DFT results

crystal; symmetry; case; theory; calculated bandgap energy [eV]; measured
Ca5RhPd4; P4/mmm; (110) surface, 7.4 Å film; DFT-r2SCAN; 0.0; -
La3Zn2Al; P4/mmm; (110) surface, 13.0 Å film; BEEF-vdW; 0.0; -
WTi2VC4(010) surface; C2/m; film 7.5 angstroms in thickness; HSEsol; 0.0; -
Ba2MgS2I2; I4/mmm; -; PBEsol+D3; 2.2; -
MgCd3Sn2O8; Pm; -; DFT-HSE06; 2.6; -
Sr2Ni3; -; (100)-oriented slab, ≈8-Å-thick layer; HISS; 0.0; -
ZrTiO4; P-421m; (100) surface, 4.7 Å film; HSE12; 5.8; bulk ZrTiO4 (alloy, Pbcn): band gap = 3.65 eV (diffuse reflectance at room temperature)
scheelite-type CaMoO4; I41/a; (001) surface, 11.3 Å film; WC; 3.3; bulk CaMoO4 (tetragonal scheelite, I41/a): band gap = 3.79 eV (powder, UV-vis diffuse reflectance)
SrYSe2F(100) surface; P4/nmm; film 8.1 angstroms in thickness; DFT-HSE06; 1.6; -
Tl4ZnHgSn2S8; P2; -; DFT-PBEsol; 1.4; -
BaAg2SnSe3Te; P1; -; mBEEF; 0.2; -
Ca2Ag; -; (10-10)-oriented slab, ≈7-Å-thick layer; DFT-HSE06; 0.0; -
anticotunnite Cs2S(001) surface; -; film 15.4 angstroms in thickness; DFT-r2SCAN; 2.1; -
MgBe2P2; P-3m1; -; PBEsol+D3(BJ); 0.6; -
Ti3W2Zn(110) surface; P4/mmm; film 6.7 angstroms in thickness; HSEsol; 0.0; -
SrCu2In5; C2/m; (001) surface, 12.1 Å film; DFT-HSE06; 0.0; -